Calculations on HfTiNi₆ in #187 with DFT-r2SCAN yield a mean atomic volume of 12.0 Å³/atom.

With PET-OMAD-S+D3(BJ) (machine-learned potential), we obtain for MgTiRhIn in #216 a mean atomic volume of 15.8 Å³/atom.

With DFT-r2SCAN, we obtain for BeCd₂Te₃ in #156 (-2.4% equibiaxial strain in (0001)) a mean atomic volume of 29.9 Å³/atom.

With optPBE-vdW, we obtain for Ba₂CaZn₃O₃S₃ in #146 a mean atomic volume of 20.5 Å³/atom.

Calculations on MnFe₂Al₃ in #65 with DFT-r2SCAN yield a mean atomic volume of 13.1 Å³/atom.

With PET-OMat-S (machine-learned potential), we obtain for Ta₅ZrCN₂ in #156 a mean atomic volume of 14.0 Å³/atom.

Calculations on FrAsN₂ in #227 with rMS-RPBEl yield a mean atomic volume of 17.9 Å³/atom.

With DFT-r2SCAN, we obtain for VTa in #65 a mean atomic volume of 15.8 Å³/atom.

Calculations on Cu₃SbSe₄ in #121 with MS-PBEl yield a mean atomic volume of 22.8 Å³/atom. Measurements on it find a volume of 22.59 Å³/atom (diffraction).

With r²SCAN+D3(BJ), we obtain for Bi₂S₂Te in #12 (-0.75% [100] uniaxial strain) a mean atomic volume of 28.8 Å³/atom.

With DFT-r2SCAN, we obtain for SrZrSO₆ in #149 a mean atomic volume of 13.1 Å³/atom.

With r²SCAN+SOC, we obtain for HgTl₂PbCl₄ in #12 (-2% equibiaxial strain in (100)) a mean atomic volume of 30.5 Å³/atom.

With DFT-PBEsol, we obtain for CsCl-type VRu a mean atomic volume of 13.1 Å³/atom. Experiment gives it a volume of 13.50 Å³/atom (diffraction).

Calculations on MgGeO₃ (magnesium metagermanate) in #11 (+2.4% equibiaxial strain in (001)) with DFT (LDA) yield a mean atomic volume of 11.9 Å³/atom. Experiment gives unstrained MgGeO3 (C2/c) a volume of 10.88 Å³/atom (293 K, diffraction).

Calculations on Zn₃CdSSeTe₂ in #8 with PET-MAD-S 1.6 (machine-learned potential) yield a mean atomic volume of 26.1 Å³/atom.

With DFT (LDA), we obtain for In₂SeS in #10 (remark: doubtful: it relaxed to a cell whose proportions differ from the given one's by over 8%) a mean atomic volume of 23.4 Å³/atom.

With Tersoff (force field), we obtain for Ge₅Si₃ in #6 (+1.2% equibiaxial strain in (001)) a mean atomic volume of 22.0 Å³/atom.

Calculations on Zn₂Ga₃AlO₈ in #166 (+1.5% equibiaxial strain in (0001)) with SevenNet-l3i5 (machine-learned potential) yield a mean atomic volume of 10.8 Å³/atom.

Calculations on sphalerite (zinc sulphide) with r²SCAN+D3(BJ) yield a mean atomic volume of 19.3 Å³/atom. Experiment gives it a volume of 20.51 Å³/atom (diffraction).

With PET-MAD-S 1.6+D3(BJ) (machine-learned potential), we obtain for TiSn3S3Se5 in P3m1 a mean atomic volume of 24.0 Å³/atom.

Calculations on Ca₂NF (calcium nitride fluoride) in #141 with MS0 yield a mean atomic volume of 15.7 Å³/atom.

With DFT-r2SCAN, we obtain for CuCd2AlS4 in I-4 a mean atomic volume of 21.6 Å³/atom.

Calculations on NaLiCdSnTe₄ in #82 with PET-MAD-S 1.6+D3(BJ) (machine-learned potential) yield a mean atomic volume of 34.6 Å³/atom.

With PET-OMAD-S (machine-learned potential), we obtain for FeB4 in Pnnm a mean atomic volume of 7.0 Å³/atom. Experiment gives it a volume of 7.28 Å³/atom (diffraction).